Calculated properties

| Compound | Symmetry | Case | Theory | Volume [Å³/atom] | experiment |
|---|---|---|---|---|---|
| B2 CoFe | Pm-3m | at 3 GPa | rSCAN | 11.2 | CoFe (Pm-3m) at ambient pressure: volume 11.66 Å³/atom (diffraction) |
| SrHoNiAs₂ | Cmc2₁, No. 36 | - | PBE | 23.4 | - |